Calculated properties

Calculations on Sr<sub>3</sub>BiO<sub>6</sub> (No. 148) (+0.5% axial strain in the [0001] direction) with OFR2 (remark: doubtful: the average over energy may be far from the value at the Fermi level itself, and can even change the other way) yield an electronic DOS in a window of about ±0.2 eV centered on the Fermi energy of 1.208 states/eV per atom. With PET-OMAD-S (machine-learned potential), we obtain for In<sub>2</sub>GaAlN<sub>4</sub> (No. 156) a V/N of 13.2 Å3/atom. With PBEsol, we obtain for ZrB<sub>12</sub> (No. 225) (under biaxial strain of +2% in the (001) plane, other dimensions fixed) an electronic DOS in a window of about ±0.4 eV centered on the Fermi energy of 0.104 states/eV per atom, a total energy per atom referenced to zero strain of 10.97 meV/atom and an avg. in-plane stress (+ = tension) of 10.98 GPa. With PET-OMat-S (machine-learned potential), we obtain for Hf<sub>3</sub>Rh (No. 63) (keeping the Ti<sub>3</sub>Rh lattice) a G<sub>VRH</sub> of 52.29 GPa, a Hill-averaged Young's modulus of 147.4 GPa, a ν<sub>VRH</sub> of 0.410, a polycrystalline longitudinal sound velocity of 4.518 km s⁻¹, a transverse elastic wave velocity in the polycrystal of 1.767 km s⁻¹ and an elastic-constant Debye temperature T<sub>D</sub> of 237.5 K. With SevenNet-0 (machine-learned potential), we obtain for Nb<sub>5</sub>Mo<sub>3</sub> (No. 123) (at 10 GPa) a V/N of 16.7 Å3/atom. With TPSS, we obtain for Ag<sub>2</sub>As<sub>2</sub>S<sub>7</sub> (No. 12) (keeping the Ag<sub>2</sub>P<sub>2</sub>S<sub>7</sub> lattice) an electronic DOS in a window of about ±0.4 eV centered on the Fermi energy of 0.540 states/eV per atom. Calculations on Sn2H2Cl4 (P21/c) (at 0.5 GPa) with GLLB-SC yield a m<sub>e</sub>* of 1.66 mₑ. With HSE12, we obtain for monoclinic ZnCu$_{2}$GeS$_{2}$Se$_{2}$ (C2) a computed smallest direct gap of 1.692 eV. In the lab, ZnCu2GeS2Se2 (alloy, I-4) shows a band gap of 1.69 eV (film, external quantum efficiency edge).